First-principles data

[PET-OMat-S (machine-learned potential)] Ag5Zn4 [I4/mmm]: bulk elastic modulus = 80 GPa
[DFT-r2SCAN] Ta5Ru [C2/m]: calculated energy band gap = 0.00 eV
[LDA+SOC] Ni4PtFe3 [C2/m], (010) biaxial strain, ε = -4.5%: density of states within about 0.2 eV of the Fermi energy = 0.999 states/eV per atom, largest local magnetic moment (spin contribution) = 2.564 Bohr magnetons, maximum magnitude of the site-projected orbital moment = 0.065 Bohr magnetons
[DFT-HSE06] AlLaF6 [Fm-3m]: cell parameter a = 8.279 Å, mass per unit volume = 3.276 g/cc, mean NN distance = 1.875 Å, minimum first-shell distance around F = 1.810 Å, maximum first-shell bond length around fluorine = 1.810 Å
[DD-RSH-CAM] Cs4Au2PBi [Amm2]: calculated energy band gap = 1.67 eV
[DFT-r2SCAN] lutetium disilicate [C2/m]: cell parameter a = 6.769 Å, length of lattice vector b = 8.855 Å, cell length c = 4.734 Å, mass per unit volume = 6.201 g/cc, mean NN distance = 1.734 Å, β (conventional cell) = 102.0 degrees; vs experimental value: a = 6.762, b = 8.835, c = 4.711 Å (293 K, X-ray diffraction, on the paper's own axes), density 6.23 g/cm³ (thortveitite type, monoclinic)
[AM05] Ni2PtFe6 [P-3m1]: total magnetic moment per atom = 1.92 μB per atom
[DFT-r2SCAN] Mg2PdAl [P63/mmc]: C33 = 121.3 GPa, C44 = 49.07 GPa, Poisson's ratio (Voigt–Reuss–Hill average) = 0.258, isotropic aggregate V_P = 5.852 km/s, transverse wave speed c_T in a polycrystalline solid = 3.341 km/s, Debye temperature Θ_D from the average sound velocity = 421.8 K